* HfGeO4 (Cmmm, #65): r²SCAN K0 238 GPa; vs measured: HfGeO4 (I41/a): bulk modulus = 242 GPa
* titanium iron cobalt silicide TiFeCo4Si2 (P4/mmm, #123): r²SCAN K0 223 GPa
* ruthenium aluminum germanide Ru4AlGe3 (P4/mmm, #123): r²SCAN K0 231 GPa
* lead manganese oxide Pb9Mn3O16 (P-4n2, #118): r²SCAN K0 65 GPa
* Al8Hf3N12 (P31m): r²SCAN K0 182 GPa
* gamma-BeLi2SiO4: r²SCAN K0 115 GPa
* strontium magnesium zinc nitride Sr3Mg4Zn2N6 (C2/m, #12): r²SCAN K0 108 GPa
* ordered ZnGa0.5Al1.5 (P-3m1, #164): r²SCAN K0 85 GPa
* V6Si2O13 (P-1, #2): r²SCAN+U K0 178 GPa
* Cu-Zn-Al compound Cu5Zn4Al (P4/m, #83): r²SCAN K0 136 GPa
* MgCr2O4 (Cmcm): r²SCAN+U K0 202 GPa; vs measured: bulk modulus = 185.4 GPa (with its pressure derivative fixed at 4, by x-ray diffraction under pressure)
* Dy-Pt-Al compound DyPtAl (Pnma, #62): r²SCAN K0 124 GPa
* delafossite LaCuO2 (R-3m): r²SCAN+U K0 107 GPa; vs measured: bulk modulus = 154 GPa (delafossite, rhombohedral, powder, high-pressure XRD)
* lithium palladium antimonide LiPdSb (P6_3/mmc, #194): r²SCAN K0 85 GPa
* ZnGa2ON2 (P3m1): r²SCAN K0 181 GPa
* Hf2Ni2Sn (P42/mnm): r²SCAN K0 155 GPa
* thorium selenide ThSe (Fm-3m, #225): r²SCAN K0 107 GPa; vs measured: bulk modulus = 125 GPa
* BaB2C16 (Cmmm): r²SCAN K0 108 GPa
* CdCs6GeSb4 (P2_1/m, #11): r²SCAN K0 10 GPa
* In-Bi compound InBi (P4/mmm, #123): GGA-PBEsol K0 48 GPa
* magnesium cobalt oxide Mg15CoO16 (P4/mmm, #123): r²SCAN+U K0 169 GPa
* Mg2SrTeO6 (C2/m, #12): r²SCAN K0 89 GPa
* Na-Zn-Pb-Sn compound Na2ZnPbSn4 (P1, #1): r²SCAN K0 37 GPa
* AlCr(BO3)2 (R-3): r²SCAN+U K0 221 GPa